[r2SCAN + SOC] AgF (P63/mmc): r²SCAN bandgap including SOC = 0.15 eV; vs observed: AgF (Fm-3m): band gap 2.8 eV (4.8 K)
[r2SCAN+rVV10] C10H16Cu3N10Zn (P-1): cell volume per atom = 10.3 Å³/atom
[r2SCAN meta-GGA] Cs3TeF8 (I-42m): electron band mass = 16.00 m_0
[r2SCAN meta-GGA] ZnZr2Sc (P4mm): Sc-site Vzz = -0.35 ×10²¹ V/m², Sc quadrupolar asymmetry parameter ηQ = 0.00, abs(CQ) for Sc = 1.86 MHz, highest zero-field quadrupole resonance frequency of the Sc nuclei = 0.400 MHz, Zn-site Vzz = -1.11 ×10²¹ V/m², Zn quadrupolar asymmetry parameter ηQ = 0.00
[r2SCAN+U] super-tetragonal FeBiO3: Bi 6s PDOS per atom integrated over occupied states = 1.8, Bi 6s-band center vs. VBM (occupied states) = -8.66 eV, Bi 6p PDOS per atom integrated over occupied states = 1.3, Bi 6p-band center vs. VBM (occupied states) = -3.64 eV, Fe 3d PDOS per atom integrated over occupied states = 5.7, Fe 3d-band center vs. VBM (occupied states) = -5.24 eV
[r2SCAN meta-GGA] SnGa2Ba (Pnma): DOS(EF) (with SOC) = 0.27 per eV per atom
[HSE06 hybrid DFT] Co2Na4Rb2O5 (P42/mnm): computed lowest direct bandgap = 3.22 eV
[r2SCAN meta-GGA] IrNi2ScB (P4/mmm): relative change in magnetic moment per unit volumetric strain, (dM/M)/(dV/V) = 3.95, bulk modulus = 195 GPa
[r2SCAN shifted to the HSE06 gap] AgBa2TeO6 (I4/m): refractive index at 589 nm (E ⊥ c) = 2.65, index of refraction along c at a wavelength of 589 nm = 2.30
[r2SCAN meta-GGA] Zn10Cu2Y (Fmmm): yttrium 4d density of states at the Fermi energy per eV per yttrium atom = 1.01, copper 3d density of states at the Fermi energy per eV per copper atom = 0.096, zinc 3d density of states at the Fermi energy per eV per zinc atom = 0.008
[r2SCAN+rVV10] NbCs2OCl5 (I4mm): hull distance = 0.0 meV per atom, cohesive energy = 4.18 eV/atom, D_calc = 3.53 g/cc
[r2SCAN+rVV10] BaTlI3 (R-3): hull distance = 87 meV per atom, cohesive energy = 3.25 eV/atom, D_calc = 4.79 g/cc, ΔHf (incl. SOC) = -1.414 eV/atom
[r2SCAN meta-GGA] TaRhSr2O6 (Fm-3m): mean Sr Bader volume = 16.0 Å3, mean Rh Bader volume = 11.1 Å3, mean Ta Bader volume = 8.7 Å3, mean O Bader volume = 12.3 Å3
[r2SCAN+rVV10] GaIrSr2 (R3m): DOS(EF) = 0.60 per eV per atom
[r2SCAN meta-GGA] CuPtRhTi (F-43m): mean Ti Bader volume = 8.8 Å3, mean Rh Bader volume = 16.6 Å3, mean Pt Bader volume = 19.3 Å3, mean Cu Bader volume = 10.8 Å3
[r2SCAN meta-GGA] Fr3TeF8 (I-42m): cell volume per atom = 21.0 Å³/atom